Calculated properties

[PBE+D3] Sn2GeSe6 [C2/m], isolated sheet, 1 layer: theoretical smallest direct gap = 0.366 eV
[PET-OMAD-S (machine-learned potential)] Ag2CuSn (010) [P21/m], 9.1 Å film: surface energy = 0.85 J/m²
[r²SCAN+SOC] IrPtSi2 (001) [P21/m], 18.1 Å film (remark: doubtful: it includes the strain energy of another functional's geometry): surface energy = 2.08 J/m²
[DFT (PBE)] hexagonal chromium disilicide (0001), 8.5 Å film (remark: doubtful): surface energy = 1.90 J/m²
[WC] AgIn (100) [C2/m], 12.0 Å film: theoretical band gap = 0.00 eV
[DFT (r2SCAN)] tetragonal strontium tungstate: lattice constant a = 5.445 Å, lattice constant c = 11.94 Å [measured: a = 5.405, c = 11.9 Å (tetragonal)]
[rev-vdW-DF2] WMoSe2Te2 [P-6m2]: shear modulus (Hill average) = 35.00 GPa, Young's modulus (Hill average) = 83.67 GPa, elastic constant C11 = 157.2 GPa, elastic constant C12 = 32.46 GPa
[DFT (PBE)] β-Ga2O3 [C2/m], (110) surface, 9.0 Å film: mean distance to the nearest neighbour = 1.858 Å, distance between the film's outermost nuclei = 8.251 Å, shortest distance between two atoms = 1.814 Å
[PET-OMAD-S (machine-learned potential)] Mg [R-3m], (0001) surface, 13.1 Å film: surface energy = 0.59 J/m² [measured: Mg (P63/mmc): mean surface energy 0.79 J/m²]
[DFT (PBEsol)] Mo3Re [P4/mmm]: elastic constant C33 = 493.1 GPa, elastic constant C44 = 129.1 GPa, Poisson's ratio (Hill average) = 0.312
[DFT (r2SCAN)] Si15Sb [F-43m]: lattice constant a = 10.99 Å
[DFT (PBE)] YLuV2O8 [I-4]: hole mass (harmonic mean over directions) = 2.193 m_e, shear modulus (Hill average) = 58.51 GPa, Young's modulus (Hill average) = 154.5 GPa, highest zone-centre vibration of the computed cell = 807.5 cm⁻¹, energy of mixing from YVO4 and LuVO4 in the I41/a structure = 0.644 meV/atom, Poisson's ratio (Hill average) = 0.321
[BLYP] Na3LiCl4 [Pm-3m] (remark: doubtful: it includes the strain energy of another functional's geometry): energy of mixing from LiCl and NaCl in the Fm-3m structure = 21.16 meV/atom
[PET-MAD-S 1.6 (machine-learned potential)] SiO2 (silica) [Cc]: volume = 15.0 Å³ per atom [measured: volume 14.74 Å³/atom (diffraction)]
[rev-vdW-DF2] CrPI [R3m], isolated sheet, 4 layers: mean distance to the nearest neighbour = 2.502 Å, height between the outermost atoms = 21.57 Å, mean spacing of the layers = 6.163 Å
[DFT (PBEsol)] theta-Al2Cu [I4/mcm], neutral N interstitial, 24-atom cell: density of states within about 0.4 eV of the Fermi level = 0.316 states/eV per atom
[r²SCAN+D3(BJ)-ATM] C49 zirconium disilicide, neutral Zr self-interstitial (Zr(i)), 30-atom cell, Si-rich (remark: doubtful: it includes the strain energy of another functional's geometry): formation energy = 6.15 eV
[WC] wurtzite GaSb [P63mc], (10-10) surface, 11.2 Å film: electron affinity = 4.10 eV [measured: GaSb (zinc blende, F-43m): electron affinity 4.06 eV]
[DFT (PBEsol)] Pb3Sn2S2Se3 [R-3m], (11-20) surface, 4.3 Å film (remark: doubtful: it includes the strain energy of another functional's geometry): surface energy = 0.28 J/m²
[DFT (PBEsol)] In3Al2GaSb6 [C2]: mean distance from Ga to its 4 nearest neighbours = 2.671 Å, mean distance from Al to its 4 nearest neighbours = 2.688 Å
[DFT-LDA] Al4P2AsSb [R3m]: theoretical widest gap near the Fermi level = 0.311 eV, theoretical gap between filled and empty levels = 0.311 eV
[DFT (PBEsol)] TiMo (010) [Cmmm], 9.3 Å film: work function = 4.69 eV
[hybrid DFT (HSE06)] HgCdSeTe [R3m], (11-20) surface, 4.6 Å film: theoretical smallest direct gap = 2.311 eV
[LAK] K2PdCl4 [P4/mmm], under +0.75% of biaxial strain in the (001) plane: theoretical widest gap near the Fermi level = 1.902 eV, theoretical gap between filled and empty levels = 1.893 eV [measured: unstrained K2PdCl4 (P4/mmm): optical gap 1.83 eV (single crystal, 8 K, optical absorption)]